Simulation summary

Ti₂CO₂ (space group I-4m2), under 4 GPa pressure by MACE-MPA-0 (machine-learned potential) (remark: doubtful: it relaxed to a cell whose proportions differ from the given one's by over 8%) -> mean atomic volume 12 Å³ per atom
demicheleite-(Cl) (BiSCl) (space group Pnma), +0.5% biaxial strain in the (001) plane by SevenNet-0+D3(BJ) (machine-learned potential) -> strain energy 0.109 meV/atom, average in-plane normal stress (+ tensile, − compressive) 0.137 GPa
ordered Ni₃Ge₀.₅Si₀.₅ (space group P4/mmm), -3.6% (001) biaxial strain by PBEsol -> strain along the (001) plane normal 3.680 %
neodymium oxyselenide (space group P-3m1) by PBEsol -> lattice parameter a 3.919 Å, lattice parameter c 6.921 Å, theoretical density 7.206 g/cm^3, mean nearest-neighbour (NN) spacing 2.457 Å [observed: a = 3.975, c = 6.985 Å (diffraction)]